According to DFT-r2SCAN, cubic CoNiBe$_2$ (Fm$\bar{3}$m, no. 225) has a K$_0$ of 209 GPa.

At the the Bethe-Salpeter equation (on r²SCAN's bands) level, tetragonal Ti$_2$GeO$_6$ (I4$_1$/amd, no. 141) (gap: G0W0) shows an E$_b$^BSE (lowest singlet exciton) of 0.401 eV, a first bright exciton energy above S$_1$ of 47 meV, an energy spacing from the lowest singlet exciton (S$_1$) to the first nondark one of 47 meV, a total oscillator strength of the lowest bright exciton of 0.96 per nm³, a lowest bright exciton oscillator strength for optimally polarised light of 1.4 per nm³ and a ΔE$_{ST}$ of 13.2 meV.

At the DFT-r2SCAN level, trigonal ZnAl$_2$Zr$_7$N$_{11}$ (P31m, no. 157) shows an E$_{form}$ of -1.66 eV atom⁻¹.

According to AMSET (on r²SCAN's bands), Hg4ZnBr10 (R-3m) (wavelength: 355, thickness: 2000, diameter: 50, bias: 3, gap: HSE06, bands: semilocal, shift: 0.22) (remark: with an input set by hand) has an electron mobility in the photodiode of 27.8 cm2/V·s and a μ$_h$ (photodiode) of 4.4 cm2/V·s.

According to r²SCAN+U+rVV10, rhombohedral NiGeO$_3$ (R$\bar{3}$, no. 148) (temperature: 300) (remark: without scattering by spins) has a lattice thermal conductivity along the most conductive direction at 300 K (BTE, r2SCAN+U) of 20.63 W/mK, an average lattice thermal conductivity of the isotopically pure crystal at 300 K (BTE, r2SCAN+U) of 20.31 W/mK, a κ$_{ph}$,a (300 K, r2SCAN+U BTE) of 20.63 W/mK, a lattice contribution to the thermal conductivity along b at 300 K (Peierls–Boltzmann equation, r2SCAN with a Hubbard U correction) of 20.63 W/mK and a r²SCAN+U Boltzmann transport lattice thermal conductivity κ$_{lat}$ along [001] at 300 K of 18.16 W/mK.

At the DFT-PBEsol level, trigonal TlMoO$_4$ (P$\bar{3}$m1, no. 164) shows a net magnetization of 0.00 μB per atom.

According to DFT-PBEsol, ScAl(BO3)2 (R-3) (temperature: 300, grain: 20) has a κ$_{lat}$,c (300 K, BTE, PBEsol) of 16.91 W/mK.

At the DFT-r2SCAN level, monoclinic Ca$_4$NdO$_5$ (C2/m, no. 12) shows an atomic volume of 14.2 Å3/atom.

According to r²SCAN+U with the gap of HSE06, with independent particles, trigonal Ni$_3$PdPt$_2$O$_9$ (P$\bar{3}$, no. 147) (gap: HSE06, wavelength: 248, period: 100, width: 30, height: 170) has a film refractive index at 248 nm of 2.77 and an extinction coefficient k of the film at 248 nm of 1.58.

According to DFT-r2SCAN, Ni2CrWO8 (Amm2) has an atomic volume of 12.0 Å3/atom.

At the isotropic Eliashberg theory in r²SCAN level, orthorhombic MgPtGe (Pnma, no. 62) shows a superconducting critical temperature T$_c$ (isotropic Migdal–Eliashberg, r2SCAN) of 0.8 K.

At the r²SCAN+rVV10 level, Sb3Se2 (C2/m) shows an atomic volume of 28.9 Å3/atom.

At the Boltzmann equation in r²SCAN level, monoclinic Li$_4$VO$_4$F (Cc, no. 9) shows an off-diagonal share of the lattice thermal conductivity at 300 K from r2SCAN Boltzmann transport of 9.00 %, a ratio of largest to smallest principal lattice thermal conductivity at 300 K from the phonon Boltzmann equation at the r²SCAN level of 1.28, a lattice thermal conductivity along the least conductive direction at 300 K (BTE, r2SCAN) of 5.22 W/mK, a mean phonon Γ/ω at 300 K (r2SCAN BTE) of 2.30 % and a mean phonon thermal conductivity at 300 K calculated with the r2SCAN functional of 6.18 W/mK.

At the DFT-r2SCAN level, the (110) face of L12 CoNi$_3$ shows a work function of 4.55 eV.

At the r²SCAN, for the best-conducting or the mean polarisation level, tetragonal NaSrS (P4/nmm, no. 129) shows a photon energy at which the interband ε$_2$ reaches 1 for the best-conducting or the mean polarization of 1.49 eV and a lowest plasmon energy for the most conductive or the average polarisation of 1.49 eV.

At the DFT-r2SCAN level, IrPdGe (Pnma) shows an atomic volume of 15.0 Å3/atom.

At the DFT-HSE06 level, rhombohedral TlScSe$_2$ (R$\bar{3}$m, no. 166) shows a HSE06 hole complexity factor of 1.3, a smallest principal hole effective mass (HSE06) of 0.12 m₀, a largest principal hole effective mass (HSE06) of 0.45 m₀, a minimum same-k energy spacing between the topmost valence band and the next near the valence band maximum in HSE06 of 0.99 eV, an assured N$_v$*K* for holes (HSE06) of 1.3 and an assured HSE06 hole DOS effective mass of 0.28 m₀.

At the DFT-HSE06 level, monoclinic SrNb$_2$N$_4$ (P2$_1$/c, no. 14) shows an E$_{form}$ of -1.07 eV atom⁻¹.

At the r²SCAN+rVV10 level, Ra6Pt2TlBi (P-6) shows a modulus of rigidity of 14 GPa and a modulus of elasticity of 35 GPa.

At the r²SCAN, at 300 K with vibrations level, AlSi2As (P3m1) shows a r2SCAN volume at 300 K including vibrational effects of 21.63 Å3/atom.

At the r²SCAN's bands fitted to HSE06's (with spin-orbit coupling) level, tetragonal Zn$_2$AuInTe$_4$ (I$\bar{4}$2m, no. 121) (temperature: 600, bands: hse06, doping: 19) shows a band gap (+) or band overlap (−) of the band structure used, in HSE06 with SOC of 0.79 eV.

According to r²SCAN+rVV10, tetragonal CdBe$_4$Te$_5$ (P$\bar{4}$m2, no. 115) (temperature: 300) has a mean κ$_{lat}$ at 300 K with no phonon–isotope scattering (r2SCAN phonon BTE) of 14.81 W/mK, a r2SCAN BTE 4ph share of heat-carrying phonon scattering at T = 300 K of 12.1 % and a phonon mean free path at which the normalized cumulative κ$_L$ reaches 0.5 (BTE with r2SCAN, T = 300 K) of 61.0 nm.

According to TASK, beta-silicon nitride has a theoretical E$_g$ of 6.02 eV. In experiments on Si3N4 (amorphous), the band gap is 5.0 eV (stoichiometric).

At the DFT-r2SCAN level, monoclinic BaB$_6$O$_{10}$ (P2$_1$, no. 4) shows an atomic volume of 8.4 Å3/atom.

According to DFT-r2SCAN, the (102) face of tetragonal CaCu$_2$Si$_2$ (I4/mmm, no. 139) has a surface formation energy of 1.26 J/m².

At the DFT-r2SCAN level, C15 TaV$_2$ (Fd$\bar{3}$m, no. 227) shows a decomposition energy (negative if stable) of 15 meV per atom and a total density of states (TDOS) at E$_F$ of 1.72 per eV per atom.

At the DFT-r2SCAN level, cubic BaSrBiZnO$_6$ (F$\bar{4}$3m, no. 216) shows a modulus of rigidity of 48 GPa and a modulus of elasticity of 125 GPa.

At the DFT-r2SCAN level, the (110) surface of HfTi2Nb4Mo (C2/m) shows a surface formation energy of 2.33 J/m².

At the DFT-r2SCAN level, the (010) face of orthorhombic MgZn$_2$O$_3$ (Imm2, no. 44) shows an IP of 6.27 eV.

According to anisotropic Eliashberg theory in r²SCAN, hexagonal Zr$_2$GaN (P6$_3$/mmc, no. 194) has a r2SCAN superconducting critical temperature from the anisotropic Eliashberg equations with any spin–orbit coupling (SOC) correction applied of 1.2 K.

According to HSEsol, wurtzite zinc telluride (remark: without LO-TO splitting) has a highest-frequency Γ mode without LO–TO splitting of 184 cm-1. In experiments on ZnTe (zinc blende, F-43m), the highest zone-centre phonon is 177 cm⁻¹ (single crystal, 300 K, off-resonance Raman).

According to r²SCANh, trigonal CsLu$_4$Ga$_3$Sn$_2$O$_{15}$ (P3, no. 143) (remark: without LO-TO splitting) has a highest-frequency Γ mode without LO–TO splitting of 683 cm-1.